In the lab, RbI (Fm-3m) shows an optical gap of 5.7 eV (lowest absorption peak). G0W0 and the Bethe-Salpeter equation, for the lowest exciton, which may be dark or indirect gives rock salt RbI (Fm-3m) (on the r2SCAN+rVV10 structure) a calculated optical band gap energy of 5.81 eV.